Simulation summary

Crystal & Symmetry & Case & Functional & Volume [Å³/atom] & observed \\
\hline
FeS$_4$Ti$_2$ & C2/m, #12 & ε$_{biax}$ = +3% in the (001) plane & LDA & 15 & - \\
6H-SZn & P6$_3$mc, #186 & P63mc (form 2) before relaxation & optB88-vdW & 20 & SZn (16-layer polytype, P63mc): volume 19.78 Å³/atom (diffraction) \\